First-principles data

## cubic BaSrSnTiO6 [F-43m]
mBJ results
remark: doubtful
directional harmonic mean hole mass ⟨1/mh*⟩⁻¹: 1.378 m_e

## trigonal HfZr2CN2(10-10) surface [P-3m1], 8.4 Å thick film
PBEsol results
avg. NN distance rNN: 2.137 Å
z_max − z_min of the slab's atomic positions: 7.105 Å
minimum interatomic distance: 2.018 Å

## w-BN(11-20) surface, 11.5 Å thick film
PBE results
ionisation energy: 6.70 eV

## Bi3SbSe6, neutral bismuth-on-selenium antisite (site 6 of 6) in a sheet, 20-atom supercell
PBE+D3(BJ) results
remark: doubtful
electron work function: 5.11 eV

## Al [Fm-3m], (001) surface, 6.1 Å film
LDA results
electron work function: 4.43 eV
expt.: work function = 4.41 eV (fcc, (001) face)

## CsGeI3 [P4/mbm]
PET-MAD-S 1.6 (machine-learned potential) results
remark: doubtful
formation energy from the elements: -1.07 eV/atom

## Ga3AsSb2 [Cm]
PBEsol results
cell length a: 7.302 Å
lattice parameter b: 12.66 Å
length of lattice vector c: 4.214 Å

## tetragonal HfSiO4 [I4_1md]
PBEsol results
atomic volume: 10.1 Å³ per atom
expt.: HfSiO4 (I41/amd): volume = 10.73 Å³/atom (diffraction)

## rhombohedral CuGaPCl(11-20) surface [R3m], 7.7 Å thick film
PBE results
ionisation energy: 5.46 eV

## alpha-quartz GeO2(0001) surface, 5.6 Å thick film
PBE results
electron affinity (EA): 5.70 eV

## orthorhombic SnSe [Pnma], nanosheet, 3 monolayers
r2SCAN results
ionisation energy: 4.62 eV
expt.: SnSe (orthorhombic (GeS-type, Pnma)): ionisation energy = 4.92 eV ((100) face, XPS secondary cut-off)

## AlSb
PET-OMAD-S (machine-learned potential) results
formation energy from the elements: -0.12 eV/atom
expt.: formation enthalpy = -50.4 kJ/mol

## cubic ordered Al0.25Ga0.75Sb [P-43m]
PBEsol results
bulk elastic modulus: 53 GPa

## OsRhAl2 [Fm-3m]
PBEsol results
computed VBM–CBM gap: 0.00 eV

## Al4Se3S [P3m1], neutral Cu interstitial, 32-atom cell
PBE+D3(BJ) results
remark: doubtful
cell spin magnetic moment: 0.337 μB
highest spin magnetic moment among all atomic sites: 0.023 μB

## rhombohedral ordered In0.8Al0.2P0.6As0.4 [R3m]
PBEsol results
cell length a: 4.155 Å
length of lattice vector c: 50.95 Å

## tetragonal YCo2Ge2 [I4/mmm], silicon substitutional on germanium, substitution level 1/10
PBEsol results
cell length a: 3.895 Å
length of lattice vector c: 9.983 Å
average distance from the dopant site to its 5 nearest neighbors: 2.294 Å
change in average atomic volume: -0.688 %

## ThNi, (100) thin film, approximately 14 Å thick, with Hf on the outermost Th sites
r2SCAN results
electron work function: 3.24 eV

## orthorhombic ordered Ge0.5Si0.5O2 [P2_12_12], gallium substitutional on germanium, substitution level 1/4
MACE-MPA-0 (machine-learned potential) results
substitutional energy: 0.54 eV

## orthorhombic WSSe [Imm2], nanosheet, 1L
PBE+D3(BJ) results
energy of cleavage: 0.57 J/m2

## HfZr3O8 [I-42m]
PBEsol results
average electron effective mass: 0.79 m_e

## cubic B4Sb3As [P-43m]
LDA results
bulk elastic modulus: 116 GPa

## InGa2Al3Te6, neutral gallium vacancy in a sheet, 36-atom supercell
PBE results
separation of the outermost nuclei along the surface normal: 5.525 Å
average outward breathing displacement of the defect's nearest neighbours: -0.704 Å
maximum host-atom displacement: 2.416 Å

## triclinic InGaAl10N6P6 [P1]
SevenNet-0 (machine-learned potential) results
longitudinal wave velocity of the polycrystalline aggregate: 6.621 km/s
transverse sound velocity vt of the polycrystalline aggregate: 3.339 km/s
elastic-constant Debye temperature TD: 447.2 K

## PdPtSi [P-62m]
LAK results
remark: doubtful: it includes the strain energy of another functional's geometry
formation energy from the elements: -0.65 eV/atom

## trigonal TiSnS3Se [P3m1], neutral selenium vacancy, 24-site supercell, all Δμ = 0 relative to the elemental phases
PBE+D3(BJ) results
defect formation energy: 1.16 eV

## trigonal NaTiWO4 [P3m1]
optB86b-vdW results
computed VBM–CBM gap: 0.00 eV

## TiSiO4 [Cmmm], (010) surface, 9.5 Å film
HSEsol results
ionisation energy: 8.47 eV

## monoclinic AlScO3 [C2/m]
PBE results
remark: doubtful
directional harmonic mean hole mass ⟨1/mh*⟩⁻¹: 2.274 m_e

## tetragonal TiWAgCu2(110) surface [I4mm], 3.8 Å thick film
r2SCAN results
electron work function: 4.12 eV

## PbCl2-type YbH2(110) surface, 7.4 Å thick film
HSE06 results
remark: 4f levels left out
ionisation energy: 5.23 eV

## rhombohedral Sb2Te3 [R-3m], nanosheet, 2 monolayers
LDA (VWN) results
computed VBM–CBM gap: 0.36 eV
expt.: bulk Sb2Te3 (R-3m): band gap = 0.3 eV (300 K)